Computed values

Crystal, Symmetry, Case, Theory, Remark, Result, measured
ordered Hf₀.₇₅Ti₀.₂₅Pd₃, "P3̄m1, No. 164", -, r2SCAN+D3(BJ)-ATM, -, volume 15.4 Å³ per atom, -
Fe₇Ni, "Fm3̄m, No. 225", -, DFT-PBEsol, not the ground state; doubtful, energy of formation 0.06 eV per atom, -
MgZr3N4, I4/mmm, -, MACE-MPA-0 (machine-learned potential), without LO-TO splitting, top optical phonon 450 cm⁻¹, -
TiN2O6F2, P-3m1, -, r2SCAN+D3(BJ), -, mean electron mass 0.96 electron masses, -
V₂MoTe₆, "C2/m, No. 12", -, hybrid DFT (HSE06), -, calculated band gap 0.00 eV, -
AgZnAlSe₃, "Cm, No. 8", "57% unlike-species pairs, Cm ordering", DFT-PBEsol, -, energy of formation -0.57 eV per atom, -
Mn₂FePtNi₈, "Cm, No. 8", +1.6% biaxial (100) strain at constant perpendicular cell length, DFT-PBEsol, -, mean distance to the nearest neighbour 2.494 Å; shortest distance from Pt to its first shell of neighbours 2.518 Å; longest distance from Pt to its first shell of neighbours 2.596 Å, -
In, "I4/mmm, No. 139", uniaxial strain ε = +3% along [001], AM05, -, reflectance at 589 nm 88.42 %; refractive index at 589 nm 1.117; extinction coefficient at 589 nm 5.841; refractive index at 193 nm 0.124; extinction coefficient at 193 nm 1.740, unstrained In (I4/mmm): refractive index 1.03 (at 633 nm)
La4PSbAs2, Cmmm, -1.5% biaxial strain in the (001) plane, DFT-PBEsol, -, volume 28.7 Å³ per atom, -
Pt₂Pd₃, "I4/mmm, No. 139", -, MACE-MPA-0 (machine-learned potential), -, lowest optical phonon at the zone centre (negative if imaginary) 65.73 cm⁻¹, -
Ta₂WSiC₄, "P3m1, No. 156", -, DFT-PBEsol, -, volume 12.7 Å³ per atom, -
Ta2NbW5, Amm2, -, rev-vdW-DF2, doubtful: it includes the strain energy of another functional's geometry, energy of formation -0.08 eV per atom, -
Nb₃CoNi₂Si₃, "P3m1, No. 156", -, DFT-PBEsol, -, volume 14.8 Å³ per atom, -
NbW₂B₆, "R3̄m, No. 166", -, rev-vdW-DF2, -, density of states within about 0.2 eV of the Fermi level 0.335 states/eV per atom, -
CO₂, "P4₂/mnm, No. 136", at 1.5 gigapascals, PET-MAD-S 1.6+D3(BJ) (machine-learned potential), -, volume 12.7 Å³ per atom, "CO2 (Pa-3) at ambient pressure: volume 14.82 Å³/atom (150 K, diffraction)"
zincblende Sn₀.₅Ge₀.₅, -, -, DFT (LDA), -, bulk modulus 56 GPa, -
Mg₆MnAs₂, "P6̄2m, No. 189", uniaxial strain ε = +0.75% along [0001], TPSS, -, net moment 0.42 μB per atom, -
C26H12Br4FeO2S12, C2/c, -2% biaxial strain in the (001) plane, DFT (LDA), -, net moment 0.09 μB per atom, -
SnSe, "P6₃/mmc, No. 194", -, DFT-PBEsol, -, density 6.189 g/cm³; mean distance to the nearest neighbour 2.993 Å; lattice constant a 4.041 Å; lattice constant c 7.502 Å; shortest distance from Sn to another atom 2.993 Å, "SnSe (orthorhombic, Pnma): density 6.18 g/cm³"
NiAlPb, "F4̄3m, No. 216", -, DFT (r2SCAN), -, volume 18.4 Å³ per atom, -
Sr2Au3AlGe4, P-4m2, -0.8% uniaxial strain along [001], DFT-PBEsol, -, "density of states within about 0.2 eV of the Fermi level 0.302 states/eV per atom; energy relative to the unstrained cell 0.263 meV/atom; uniaxial stress, positive in tension -0.520 GPa", -
BeAs₂, "C2/c, No. 15", at 4 gigapascals, revTPSS, -, volume 18.1 Å³ per atom, -
V₄C₂InSn, "P6̄m2, No. 187", -, DFT (r2SCAN), -, bulk modulus 156 GPa, -
L12 TaRh3, Pm-3m, -, sX-LDA, -, density of states within about 0.2 eV of the Fermi level 0.372 states/eV per atom; mean Fermi velocity 7.466 10⁵ m/s, -
ZnAl2HfN4, I-42m, -, DFT (LDA), -, mean electron mass 0.48 electron masses, -
PtZn₂Sn, "P6₃/mmc, No. 194", -, DFT-PBEsol, "doubtful: the k-mesh, or the interpolation on it, may be too coarse", density of states within about 0.2 eV of the Fermi level 0.225 states/eV per atom, -
Rh₄NiAl₅, "P4/mmm, No. 123", cell parameters taken from Co₄NiAl₅, DFT-PBEsol, -, density of states within about 0.2 eV of the Fermi level 0.324 states/eV per atom, -
AlInTe3, R3m, -, DFT (LDA), -, mean electron mass 0.25 electron masses, -
ordered ZnSe₀.₅S₀.₅, "Pmc2₁, No. 26", -, hybrid DFT (HSE06), -, volume 21.5 Å³ per atom, -
UCu₂Si₂, "P4/nmm, No. 129", -, OFR2, -, density of states within about 0.2 eV of the Fermi level 0.814 states/eV per atom; spin polarisation near the Fermi level 59.47 %; largest spin moment on one atom 2.082 μB, "UCu2Si2 (I4/mmm): ordered moment 2 μB (for U, neutron powder diffraction)"
hexagonal Mn₅Ge₃, "P6₃/mcm, No. 193", -1.2% biaxial strain parallel to (0001), PBEsol+DMFT, -, largest lasting moment of a d shell in the paramagnet 2.723 μB; largest instantaneous moment of a d shell 3.099 μB, -
Ca₃Ag₃SbP₂, "P6̄, No. 174", -, DFT-PBEsol, -, bulk modulus 70 GPa, -